First-principles data

Formula	Symmetry	Case	Functional	Remark	Volume [Å³/atom]	experiment
Ga5AlAs6	R3	-	PBE	-	23.9	-
Pb₅C₃Ge₂	I4̄m2	under 3 GPa pressure	PET-OMAD-S (machine-learned potential)	-	22.1	-
α-SeBr	-	-	rev-vdW-DF2	doubtful	28.6	volume = 31.48 Å³/atom (diffraction)
Li₂TaNbO₆ (lithium tantalum niobium oxide)	Amm2	-	LDA	-	13.4	-
Ga₂B₂N₃As	Pmm2	under 1 GPa pressure	LDA	-	13.2	-
monoclinic ZrO₂	P2₁/c	-	PBE	-	12.0	volume = 11.73 Å³/atom (298 K, diffraction)
Sn2GeSi2	R3m	+2% biaxial strain in the (0001) plane	LDA	-	25.9	-
Li₃Fe₃PdO₈ (lithium iron palladium oxide)	R3̄m	-	PET-OMat-S (machine-learned potential)	-	10.2	-